Simulation summary

MgSnP2O8 (space group C2/m) by DFT-r2SCAN → lowest ω_opt(Γ) (< 0 if imaginary) 153.6 cm-1, average κL at room temperature 8.288 W m⁻¹ K⁻¹, average lattice thermal conductivity of the isotopically pure crystal at room temperature 8.403 W m⁻¹ K⁻¹
COTe (space group R3m, #160) by DSH → calculated bandgap 5.5 eV
CuHg2GaTeSe2S (space group P1, #1) by DFT-PBEsol → bulk modulus B0 58 GPa
RuCo2Ni2 (space group R-3m, #166), +1.6% isotropic strain within the (0001) plane by MACE-MPA-0 (machine-learned potential) → lowest ω_opt(Γ) (< 0 if imaginary) 79.38 cm-1
MgZrPtAg (space group F-43m, #216) by mBEEF → formation energy from the elements -0.7 eV/atom
Ti3Cu4 (space group I4/mmm, #139), +2% isotropic strain within the (001) plane by EAM (force field) → lowest ω_opt(Γ) (< 0 if imaginary) 99.33 cm-1
MoIr (space group P4/mmm, #123) by SevenNet-l3i5 (machine-learned potential) (remark: without LO-TO splitting) → top zone-centre optical mode 196 cm-1
HfMn3P2 (space group I4mm) by AM05 → electronic DOS in a window of about ±0.2 eV centered on the Fermi energy 0.670 states/eV per atom, spin polarisation of the electronic states near the Fermi level -1.53 %, maximum atom-resolved spin moment 2.899 μB
SrPt2Hg3 (space group P6/mmm, #191) by MS-B86bl → volume 23 A^3/atom
Ga4N2PAs (space group P-42m, #111) by DFT-HSE06 → calculated bandgap 0.0 eV
Mg3Zn2Se5 (space group R-3m, #166) by DFT-HSE06 (remark: without LO-TO splitting) → top zone-centre optical mode 328 cm-1
SrLa2HfO6 (space group R-3, #148) by DFT (LDA) (remark: doubtful: it includes the strain energy of another functional's geometry) → formation energy from the elements -3.7 eV/atom
Sn3Ge8Pb (space group P3m1, #156), -0.75% isotropic strain within the (11-20) plane by DFT-PBEsol → volume 27 A^3/atom
In2BAs2Sb (space group Imm2) by evGW@r²SCAN → calculated minimum direct band gap 0.743 eV
Ti3PtZn2 (space group P-3m1, #164) by SOGGA11 → formation energy from the elements -0.4 eV/atom
Heusler TiCo2Sn (space group Fm-3m, #225) by HSE12 (remark: doubtful) → electronic DOS in a window of about ±0.2 eV centered on the Fermi energy 0.176 states/eV per atom, spin polarisation of the electronic states near the Fermi level 10.02 %, maximum atom-resolved spin moment 1.587 μB; vs measured: ordered moment = 1.03 μB (for Co, Moment per Co)
W3MoSe2Te6 (space group P3m1, #156), uniaxial strain ε = -1.2% along [1-100] by r²SCANh → calculated minimum direct band gap 0.692 eV
Al2Se3 (space group Imm2, #44) by DFT-PBEsol → ΘD (elastic) 255.1 K
LaYHgZn (space group F-43m, #216) by DFT-HSE06 (remark: without LO-TO splitting) → top zone-centre optical mode 127 cm-1
MgZrTa (space group Cmme) by DFT-PBEsol → isotropic aggregate VP 4.037 km s⁻¹, vt (polycrystal) 2.042 km s⁻¹, ΘD (elastic) 249.8 K
GeS (space group R-3m, #166) by DFT-HSE06 → calculated bandgap 0.4 eV; vs measured: GeS (orthorhombic): band gap = 1.6 eV (indirect)
NaBiS2 (space group Pm) by B1WC (remark: doubtful) → calculated bandgap 0.8 eV; vs measured: NaBiS2 (alloy, Fm-3m): band gap = 1.4 eV (nanostructure, optical absorption)
K2PtBr4 (space group P4/mmm) by DFT-PBEsol (remark: without LO-TO splitting) → top zone-centre optical mode 235 cm-1; vs measured: highest zone-centre phonon = 232 cm⁻¹ (powder, far-infrared transmission)
Ba2LuPO6 (space group Fm-3m) by r²SCAN+rVV10+SOC → volume 12 A^3/atom